Q: What does r²SCAN give for Rb₃TeBr (space group P4/nmm, no. 129)?
A: The formation energy is -1.50 eV/atom.

Task: estimate the r²SCAN result for Pd₂AgSn (space group Fm-3m, no. 225).
Answer: shear modulus 26 GPa and Young's modulus 74 GPa

Task: estimate the r²SCAN result for Na₅Ir₃O₁₂ (space group P-6, no. 174).
Answer: density 5.52 g/cm³, energy above competing phases 28 meV/atom, cohesive energy 4.21 eV/atom and states at Fermi level 0.33 per eV per atom

Q: What does r²SCAN give for LaAg₄Sb₂ (space group R-3m, no. 166) (NM calculation)?
A: The formation energy is -0.41 eV/atom.

Task: estimate the r2SCAN+rVV10 result for CoAs (space group Pnma, no. 62).
Answer: formation energy -0.22 eV/atom
As measured, it has a formation enthalpy of -13.6 kcal/mol (CoP type, 298 K).

Q: What does r2SCAN+rVV10 give for MgIn₂Se₄ (space group P2₁/m, no. 11)?
A: The formation energy is -0.89 eV/atom.

Task: estimate the r²SCAN result for ReMnSi (space group P-62m, no. 189).
Answer: largest atomic moment 3.37 μB, magnetisation 0.00 T, size of the spin polarisation at Fermi level 0.0 % and lead of parallel spins over the best other order -55 meV per magnetic atom

Q: What does r2SCAN+U give for CoB₂O₃F₂ (space group Cm, no. 8)?
A: The calculated band gap is 3.95 eV.

Task: estimate the r²SCAN result for La₂Ni₅C₃ (space group P4/mbm, no. 127).
Answer: density 7.32 g/cm³, energy above competing phases -45 meV/atom, cohesive energy 5.72 eV/atom and states at Fermi level 0.23 per eV per atom

Q: What does r²SCAN give for MgNi2Sb (space group Fm-3m)?
A: The density is 7.67 g/cm³, the energy above competing phases is 127 meV/atom, the cohesive energy is 3.59 eV/atom and the states at Fermi level is 0.39 per eV per atom.

Q: What does r²SCAN give for Sc₂AlB₂ (space group Cmmm, no. 65)?
A: The volume is 13.5 Å³/atom.

Task: estimate the r2SCAN+rVV10 result for Cu2Zn3(SO4)2(OH)6·4H2O (space group P-1).
Answer: largest atomic moment 0.71 μB, magnetisation 0.00 T and lead of parallel spins over the best other order -1 meV per magnetic atom

Task: estimate the r2SCAN+U result for NiCoTi₂O₆ (space group R3, no. 146).
Answer: volume 10.2 Å³/atom

Q: What does HSE06 give for PbO (space group Pmn2₁, no. 31)?
A: The calculated least direct gap is 2.65 eV.
In experiments on PbO (P4/nmm), the smallest direct gap is 2.84 eV (300 K, optical absorption).

Q: What does r²SCAN give for La₂Ac₂Ti₃O₁₂ (space group R-3, no. 148)?
A: The density is 7.38 g/cm³, the energy above competing phases is 15 meV/atom and the cohesive energy is 6.96 eV/atom.

Task: estimate the r²SCAN result for Na₃Cr₂H₉ (space group R3, no. 146).
Answer: largest atomic moment 2.03 μB and magnetisation 0.44 T